First-principles data

At the PBE level, Mg3CdZn2Se6 [P3m1] (+3.38% shear strain between [1-100] and [0001]) shows a computed minimum direct band gap of 1.206 eV.
At the PBEsol level, the cadmium magnesium telluride CdMgTe2 [P3m1] (biaxial ε∥ = +1.6%, (0001) plane) (remark: doubtful) shows a mean electronic dielectric constant ε∞ of 6.990 and an orientationally averaged refractive index in the long-wavelength limit of 2.644.
According to PBEsol, AgNiSeTe [R3m] (pressurized to 12 GPa) has a mean magnitude of the group velocity on the Fermi surface of 5.933 10⁵ m/s.
According to MACE-MPA-0 (machine-learned potential), SbGa7PAs7 [Cm] has an E_form of -0.26 eV per atom.
According to PBE, GaAlP2 [Pmc21] has a volume of 20.9 Å3/atom.
At the revPBE+D3(BJ) level, ilmenite-type MgGeO3 [R-3] (at 3 GPa) shows a volume of 9.8 Å3/atom. When MgGeO3 (R-3) at ambient pressure is measured, the volume is 9.67 Å³/atom (diffraction).
At the PBE level, Pb2BiTaO6 [Amm2] (-2.25% biaxial strain in the (001) plane) shows a computed E_gap of 1.46 eV.
At the PBE+U level, intermetallic Gd12Co4GaAl [Immm] shows a magnetic moment of 4.88 Bohr magnetons per atom.
According to GFN1-xTB (tight binding), Ga7P2As5 [R3m] has a c44 of 28.80 GPa, a Poisson's ratio (Hill) of 0.270, a Vickers hardness (empirical model) of 4.881 GPa, a vL (polycrystal) of 4.694 km s⁻¹, a polycrystalline transverse sound velocity of 2.634 km s⁻¹ and a θD from elastic constants of 304.5 K.
At the r2SCAN level, ZnSiO3 [Ibam] (started as C2/c) shows an E_form of -2.44 eV per atom. Experiment gives ZnSiO3 (phase not stated) a formation enthalpy of -1260 kJ/mol, or -2.612 eV/atom (298 K).
At the r2SCAN+rVV10 level, hexagonal Ge2Bi2Te5 [P-3m1] (biaxial ε∥ = -1.5%, (0001) plane) shows a perpendicular strain ε⊥ along the (0001) normal of 1.480 %.
According to HSE06@PBE, zinc-blende ZnSe [F-43m] has a computed E_gap of 2.34 eV. In the lab, it shows a band gap of 2.7 eV (p-type).
According to rigid-ion Morse (force field), the manganese iron oxide MnFe2O4 [Fd-3m] has a volume of 10.8 Å3/atom. As measured, it has a volume of 10.96 Å³/atom (diffraction).
According to PBE+D3(BJ), Ti2Cl3I3 [Amm2] (-0.5% uniaxial deformation along [100]) has a magnetic moment of 0.04 Bohr magnetons per atom.
According to HSE06@PBE, the cesium rubidium strontium chloride CsRbSr2Cl6 [Amm2] has a computed E_gap of 6.62 eV.
According to PBE+D3(BJ), wurtzite GaAs [P6_3mc] has an E − EZB of 12.20 meV per atom.
At the PBE level, intermetallic ZrMg3 [Pm-3m] (in the unit cell of ZrCd3) shows an electronic DOS in a window of about ±0.2 eV centered on the Fermi energy of 0.928 states/eV per atom and a mean magnitude of the group velocity on the Fermi surface of 3.451 10⁵ m/s.
At the HSE06 level, the lutetium iron oxide LuFe2O4 [C2/m] shows a magnetic moment of 0.00 Bohr magnetons per atom. In the lab, LuFe2O4 (R-3m) shows a net moment of 0.414 μB/atom (a saturated moment, from the magnetisation).
According to PBE0@PBE, the molybdenum tungsten oxide MoWO6 [P4mm] (biaxial ε∥ = -0.8%, (001) plane) has a computed E_gap of 2.37 eV.
According to PBEsol0, Al2AsSb [P-4m2] (biaxial ε∥ = +3%, (001) plane) has a computed minimum direct band gap of 1.771 eV.
According to PBEsol, TiMo3C4 [C2/m] (-0.5% biaxial strain in the (001) plane) has a longest Mo–neighbour distance in the first coordination sphere of 2.188 Å and a perpendicular strain ε⊥ along the (001) normal of 0.309 %.
According to HSE06@PBE, a sheet of InSe (-1.5% biaxial strain in its plane) has a valence band maximum below the vacuum level of 6.52 eV.
At the MACE-MPA-0 (machine-learned potential) level, HfGe3Si2N8 [Pm] shows a volume of 12.6 Å3/atom.
At the PBE level, the tungsten molybdenum nitride W4Mo3N7 [P-6m2] shows a computed E_gap of 0.00 eV.
According to r2SCAN, Nb3Ge [Pm-3m] (remark: doubtful) has a mean magnitude of the group velocity on the Fermi surface of 3.320 10⁵ m/s.
At the revPBE level, the yttrium scandium oxide YScO3 [P6_3/mmc] shows a computed E_gap of 3.32 eV. Experimentally, YScO3 (phase not stated) has a band gap of 5.8 eV (film, co-sputtered on Ge).
At the PET-OMat-S+D3(BJ) (machine-learned potential) level, Sr2GaTaO6 [I4/m] (-1% biaxial strain in the (001) plane) shows a strain-induced change in total energy of 1.990 meV per atom and a ⟨σ∥⟩ (tension positive) of -2.607 GPa.
At the PBEsol level, the gallium aluminum oxide GaAlO3 [R32] (R32 ordering, 12% unlike pairs) shows a volume of 9.1 Å3/atom.
At the r2SCAN level, zinc-blende GaBi (+1.6% uniaxial deformation along [001]) shows a strain-induced change in total energy of 1.052 meV per atom and a tension-positive uniaxial stress of 0.679 GPa.
According to rev-vdW-DF2, Al3B5As8 [Pm] (pressurized to 4 GPa) has a computed E_gap of 0.00 eV.
At the MACE-MPA-0 (machine-learned potential) level, SnSi4Ge5 [R3m] (biaxial ε∥ = +2%, (0001) plane) shows a strain-induced change in total energy of 7.379 meV per atom and a ⟨σ∥⟩ (tension positive) of 2.474 GPa.
According to PBE, InAlSb2 [P-4m2] (+1% uniaxial strain along [100]) has a strain-induced change in total energy of 0.530 meV per atom and a tension-positive uniaxial stress of 0.630 GPa.